First-principles data

When HfS2 (1T, P-3m1) at ambient pressure is measured, the highest zone-centre phonon is 337.4 cm⁻¹ (single crystal, 300 K, Raman scattering).
Q: What does optB88-vdW give for 1T-HfS<sub>2</sub> (external pressure of 2 GPa) (remark: without LO-TO splitting)?
A: The highest optical phonon frequency at Γ is 342 cm^-1.